Calculated properties

## KHgAs [P6_3/mmc]
r2SCAN+rVV10 results
calculated energy band gap: 0.00 eV
experiment: band gap = 0.14 eV (single crystal, thermal activation fit of resistivity)

## CoGaNbO6 [P2/c]
r2SCAN+U results
calculated energy band gap: 1.62 eV

## GaGe2As [Pmn2_1]
HSE06 results
calculated energy band gap: 0.92 eV

## Sc2B3N5 [P2_1]
r2SCAN results
calculated energy band gap: 0.43 eV